First-principles data

When a sheet of WTe2 (two layers, parallel, Te over Te) is calculated with rev-vdW-DF2, the unit-cell parameter a is 3.535 Å, the avg. NN distance rNN is 2.733 Å, the geometric thickness (center to center of the outermost atoms) is 11.50 Å and the center-to-center interlayer distance is 7.863 Å.
When a freestanding sheet of InScSTe2 is calculated with PBE+D2 (remark: doubtful: it includes the strain energy of another functional's geometry), the ΔEf is -0.8 eV/atom.
We ran PBE+D3(BJ) on ordered W0.5Mo0.5Se0.5S0.5Te (P3m1) (1:1 superlattice) and found that its average volume per atom is 21 A^3/atom.
We ran CHGNet 0.3.0 (machine-learned potential) on ordered Cd0.5Hg0.5S (P3m1) (1:1 superlattice) and found that its average volume per atom is 27 A^3/atom.
We ran PBE0@PBE on SrCd2As2 (P-3m1) and found that its computed energy gap is 1.4 eV.
When NbMoSe2S2 (Cm) (1:1 superlattice) is calculated with r2SCAN+D3(BJ), the crystallographic density Dx is 5.796 g/cm³, the avg. NN distance rNN is 2.460 Å, the unit-cell parameter a is 12.43 Å, the length of lattice vector b is 3.325 Å, the lattice constant c is 5.769 Å and the angle between the a and c axes of the conventional cell is 98.92 °.
When a freestanding sheet of CdCl2 is calculated with PBE+D3(BJ), the IP is 8.0 eV.
When a sheet of SnS2 (two layers, parallel, S over Sn) is calculated with PBE+D3(BJ), the IP is 6.7 eV.
We ran r²SCAN on ordered Hf0.5Ti0.5Si (Pmc21) (3:3 superlattice) and found that its mean interatomic distance between hafnium and its 7 nearest neighbouring atoms is 2.712 Å.
When a sheet of MoS2 (two layers, turned 180°, S over a hollow) is calculated with PET-OMat-S+D3(BJ) (machine-learned potential), the interlayer binding energy Eb of the two sheets is 0.451 J/m2.
When a sheet of MoSe2 (two layers, parallel, Se over Se) is calculated with PBE+D3(BJ), the computed energy gap is 1.4 eV.
We ran PBE on MgFeS2O8 (C2/m) (1:1 superlattice) and found that its ΔEf is -1.6 eV/atom.
We ran RPBE on ordered CsVI1.5Br1.5 (P-3m1) (2:2 superlattice) (remark: not the ground state; doubtful: it includes the strain energy of another functional's geometry) and found that its ΔEf is -1.3 eV/atom.
We ran MACE-MPA-0 (machine-learned potential) on W2CrMoN4 (P-6m2) (2:2 superlattice) and found that its average volume per atom is 10 A^3/atom.
We ran PBEsol on ordered In0.25Ga0.25Al0.5As0.25P0.5Sb0.25 (Pm) (2:2 superlattice) and found that its average volume per atom is 24 A^3/atom.
When ZrN (P63/mmc) is calculated with PBEsol, the ΔEf is -1.6 eV/atom. When ZrN (Fm-3m) is measured, the formation enthalpy is -87 kcal/mol (298 K).
When ordered CuAl0.5In0.5O2 (P3m1) (1:1 superlattice) is calculated with HSE06, the largest on-site spin moment is 0.778 Bohr magnetons.
When YAlGe (Cmcm) is calculated with PET-OMAD-S (machine-learned potential), the average volume per atom is 20 A^3/atom. When YAlGe (Cmcm) is measured, the volume is 20.31 Å³/atom (diffraction).
When Cs2CdPbBr6 (P4/mmm) (2:2 superlattice) is calculated with PBEsol, the average volume per atom is 37 A^3/atom.
When YNiIr (Imma) (1:1 superlattice) is calculated with PET-OMat-S (machine-learned potential), the ΔEf is -0.7 eV/atom.
We ran PET-OMat-S (machine-learned potential) on Zn3Cd3S2Se2Te2 (Pm) (1:1 superlattice) and found that its ΔEf is -0.6 eV/atom.
We ran PET-MAD-S 1.6 (machine-learned potential) on TiTaWVC2 (Pm) (1 + 1 superlattice) and found that its ΔEf is -0.6 eV/atom.
When FePt2Ni (Pmmm) is calculated with PBEsol, the average volume per atom is 13 A^3/atom.
When ordered Al0.5In0.5GaNAs (Pmm2) (2:2 superlattice) is calculated with MACE-MPA-0 (machine-learned potential) (remark: doubtful: it relaxed to a cell whose proportions differ from the given one's by over 8%), the ΔEf is -0.2 eV/atom.